- BeGa2O4 [P-3m1]: r²SCAN volume per atom 9 Å³/atom
- Li$_{2}$GeO$_{3}$ [P6$_{1}$, no. 169]: r²SCAN volume per atom 10 Å³/atom; vs measured: Li2GeO3 (Cmc21): volume 10.66 Å³/atom (diffraction)